Computed values

We ran DFT (r2SCAN) on Ag substituting for Pt in Mg4PtSi2 in R-3m (1 in 4) and found that its near-Fermi-level density of states (DOS, window half-width ≈ 0.4 eV) is 0.309 states/eV per atom. When InAg2ScO4 in No. 164 is calculated with DFT (PBEsol), the K0 is 131 GPa. When the point defect As_Se in Mg6S5Se in No. 12 (1 out of 6) is calculated with HISS, the total magnetic moment per cell is 1 Bohr magnetons and the maximum atom-resolved spin moment is 0.462 Bohr magnetons. When the point defect Li_Ti (site 2 of 2) in γ-trititanium pentaoxide (1 out of 12) is calculated with DFT (PBEsol), the energy of substitution is 0.20 eV. We ran r2SCAN+D3(BJ)-ATM on a (010)-oriented trilithium tantalate surface in No. 12 (7.6 Å thick) and found that its ionization energy is 7.04 eV. We ran hybrid DFT (HSE06) on a (10-10)-oriented thallium cobalt trichloride surface in No. 194 (5.9 Å thick) (remark: doubtful: the cells may be in different spin or electronic states, so their differences needn't come from the stated change) and found that its calculated electronic band gap is 3.91 eV. When TcRb2Cl2I4 in No. 12 is calculated with DFT (r2SCAN), the formation energy per atom is -1.12 eV/atom. We ran r2SCAN+rVV10 on Ag substituting for Ni (next to 12 Ni) in CrNi7 in Fm-3m (1 in 28) and found that its near-Fermi-level density of states (DOS, window half-width ≈ 0.4 eV) is 1.181 states/eV per atom, its DOS spin polarization near EF is -25.75 %, its total magnetic moment per cell is 27.63 Bohr magnetons and its maximum atom-resolved spin moment is 2.781 Bohr magnetons. When a (110)-oriented Co5NbSc4 surface in No. 123 (8.7 Å thick) is calculated with HISS (remark: doubtful), the WF is 4.03 eV. When K2H2SeS in No. 1 is calculated with hybrid DFT (HSE06), the calculated electronic band gap is 3.86 eV. When a (100)-oriented GaAu4Hf surface in No. 65 (7.3 Å thick) is calculated with DFT (PBEsol), the WF is 4.81 eV. We ran SCAN+rVV10 on rock-salt chromium(III) nitride in No. 225 (remark: not the ground state) and found that its near-Fermi-level density of states (DOS, window half-width ≈ 0.4 eV) is 0.373 states/eV per atom, its DOS spin polarization near EF is 82.82 % and its maximum atom-resolved spin moment is 2.806 Bohr magnetons. Measurements on it find an ordered moment of 2.4 μB (for Cr, in the orthorhombic phase below the Néel point, by neutron diffraction). When NiCu3Ru5 in Imm2 is calculated with DFT (PBEsol), the average volume per atom is 12.5 A^3/atom. When the neutral point defect V_Te (site 1 of 2) in ordered Sc3SiTe1.5Se0.5 in No. 2 (cell size N_atoms = 36) is calculated with r2SCAN+SOC, the near-Fermi-level density of states (DOS, window half-width ≈ 0.4 eV) is 0.407 states/eV per atom. When B2 AgLa is calculated with AM05, the near-Fermi-level density of states (DOS, window half-width ≈ 0.4 eV) is 1.133 states/eV per atom. We ran SOGGA on the point defect Pd_Cu (6-fold site) in FeCuSb in No. 166 (1 out of 8) (remark: doubtful: it includes the strain energy of another functional's geometry) and found that its energy of substitution is 0.04 eV. We ran DFT (r2SCAN) on Fe12CoNiPt2 in I4/mmm and found that its formation energy per atom is -0.13 eV/atom. We ran hybrid DFT (HSE06) on CoRu2 in No. 187 and found that its near-Fermi-level density of states (DOS, window half-width ≈ 0.2 eV) is 0.535 states/eV per atom, its DOS spin polarization near EF is -20.28 % and its maximum atom-resolved spin moment is 2.213 Bohr magnetons. We ran hybrid DFT (HSE06) on Yb9Si13Ge2 in No. 146 (long dopant–dopant distance) (remark: doubtful) and found that its near-Fermi-level density of states (DOS, window half-width ≈ 0.4 eV) is 0.377 states/eV per atom. When the point defect Si_As in ordered RbSr0.5Ca0.5As in No. 115 (1 out of 8) is calculated with DFT (r2SCAN) (remark: doubtful: differences from other cells or methods may come from unequal k-meshes, smearings or other settings), the maximum atom-resolved spin moment is 0.479 Bohr magnetons. We ran r2SCAN+D3(BJ) on a 2D sheet of C3N2H4I in No. 12 (1L) and found that its ionization energy is 5.77 eV. When a (100)-oriented Ni4Pd4Rh surface in No. 139 (7.9 Å thick) is calculated with HSE12 (remark: doubtful: the cells may be in different spin or electronic states, so their differences needn't come from the stated change), the near-Fermi-level density of states (DOS, window half-width ≈ 0.2 eV) is 0.181 states/eV per atom, the DOS spin polarization near EF is 8.64 % and the maximum atom-resolved spin moment is 1.531 Bohr magnetons. When a (100)-oriented CuNiLaSi2 surface in No. 129 (6.1 Å thick) is calculated with DFT (r2SCAN), the near-Fermi-level density of states (DOS, window half-width ≈ 0.2 eV) is 0.631 states/eV per atom. We ran DFT (r2SCAN) on the point defect Ti_Sc (14-fold site) in Cu2CoSc3 in No. 123 (1 out of 12) and found that its near-Fermi-level density of states (DOS, window half-width ≈ 0.4 eV) is 0.617 states/eV per atom and its DOS spin polarization near EF is 8.24 %.